DFT results

| Crystal | Symmetry | Theory | Remark | Result | expt. |
|---|---|---|---|---|---|
| CuHg(SeO3)2 | P21/c | r2SCAN+D3 | - | Cu spin moment 0.68 μ_B | - |
| tenorite (CuO) | - | PBEsol | - | Cu spin moment 0.00 μ_B | ordered moment 0.65 μB (for Cu) |
| Ba2CuTeO6 | C2/m | rVV10 | - | Cu spin moment 0.53 μ_B | - |
| Dy-211 (BaDy2CuO5) | - | r2SCAN+U | 4f moments left out | Cu spin moment 0.65 μ_B | - |
| BaHo2CuO5 | Pnma | r2SCAN+rVV10 | 4f moments left out | Cu spin moment 0.63 μ_B | - |
| monoclinic CuF2 | P21/c | PBE0 | - | Cu spin moment 0.82 μ_B | ordered moment 0.75 μB (monoclinic distorted rutile, for Cu, neutron powder diffraction) |
| Cu2O(SO4) | C2/m | r2SCANh | - | Cu spin moment 0.72 μ_B | ordered moment 0.86 μB (monoclinic dolerophanite, for Cu, 1.5 K, neutron powder diffraction) |
| CuV2S4 | Fd-3m | vdW-DF-cx | - | Cu spin moment 0.00 μ_B; V spin moment 1.03 μ_B | - |
| paramelaconite (Cu4O3) | - | BLYP | - | Cu spin moment 0.42 μ_B | ordered moment 0.46 μB (for Cu, on Cu²⁺, the only magnetic site, by neutron diffraction, on a natural single crystal) |
| green phase BaEr2CuO5 | - | HSE06+D3 | 4f moments left out | Cu spin moment 0.71 μ_B | - |
| haydeeite (Cu3Mg(OH)6Cl2) | - | r2SCAN+U+rVV10 | - | Cu spin moment 0.72 μ_B | - |
| BaTm2CuO5 | Pnma | r2SCAN | 4f moments left out | Cu spin moment 0.63 μ_B | - |
| triclinic CuWO4 | - | HSE06+D3 | - | Cu spin moment 0.77 μ_B | ordered moment 0.67 μB (triclinic cuproscheelite, for Cu) |
| CuSO4·5H2O | P-1 | r2SCAN | - | Cu spin moment 0.77 μ_B | - |
| Cs2CuCl4 | Pnma | revTPSS | - | Cu spin moment 0.54 μ_B | - |
| tolbachite (CuCl2) | C2/m | r2SCAN+U+rVV10 | - | Cu spin moment 0.58 μ_B | ordered moment 0.5 μB (for Cu, at 2 K, by neutron diffraction, on a powder) |